First-principles data

At the r2SCAN meta-GGA level, LaPd4As2 (space group P42/mnm, #136) shows an enthalpy of formation of -0.83 eV/atom.

At the r2SCAN meta-GGA level, ScTi3Ru4 (space group Pmmm) shows an enthalpy of formation of -0.79 eV/atom.

According to r2SCAN meta-GGA, Rh4PdZn5 (space group P4/mmm, #123) has an enthalpy of formation of -0.49 eV/atom.

According to r2SCAN+rVV10, C5H8O3S2 (space group P21/c, #14) has an enthalpy of formation of -0.39 eV/atom.

According to r2SCAN meta-GGA, NiAl6Ge2 (space group P-62m) has an enthalpy of formation of -0.10 eV/atom.

According to r2SCAN meta-GGA, Ni5S4 (space group I-42m, #121) has an enthalpy of formation of -0.39 eV/atom.

At the r2SCAN meta-GGA level, WCrSi4 (space group C2/m, #12) shows an enthalpy of formation of -0.26 eV/atom.

As measured, Fe3Al (Fm-3m) has a formation enthalpy of -78 kJ/mol (assessed experimental data). According to r2SCAN meta-GGA, Fe3Al (space group I4/mmm, #139) has an enthalpy of formation of -0.16 eV/atom.

At the r2SCAN+U+rVV10 level, Cs2Ag2MnCl6 (space group C2/m, #12) shows an enthalpy of formation of -1.49 eV/atom.

According to r2SCAN+U, PbInPuCl6 (space group P-31c, #163) has an enthalpy of formation of -1.73 eV/atom.

At the r2SCAN+U level, CeMnPuO6 (space group P42nm, #102) shows an enthalpy of formation of -2.85 eV/atom.

According to r2SCAN meta-GGA, Mn2CoPtN (space group P4/mmm, #123) has an enthalpy of formation of -0.47 eV/atom.

When AuCl (I41/amd) is measured, the formation enthalpy is -35.2 kJ/mol (298 K). At the r2SCAN+rVV10 level, AuCl (space group I41/amd, #141) shows an enthalpy of formation of -0.31 eV/atom.

At the r2SCAN meta-GGA level, Zr4Co3Rh (space group R-3m, #166) shows an enthalpy of formation of -0.44 eV/atom.

At the r2SCAN meta-GGA level, Ba3Ag4Sn2 (space group C2/m, #12) shows an enthalpy of formation of -0.43 eV/atom.

At the r2SCAN meta-GGA level, Sc8RuGa2 (space group C2/m, #12) shows an enthalpy of formation of -0.40 eV/atom.